Computed values

## Ni2TiIn (Fm-3m)
optB88-vdW results
cell length a: 6.112 Å
expt.: a = 6.098 Å (X-ray diffraction)

## silver pyrovanadate (Pbca, No. 61)
HSE06 results
remark: it relaxed far from the starting structure
cell length a: 10.858 Å
unit-cell edge length b: 15.417 Å
lattice parameter c: 19.761 Å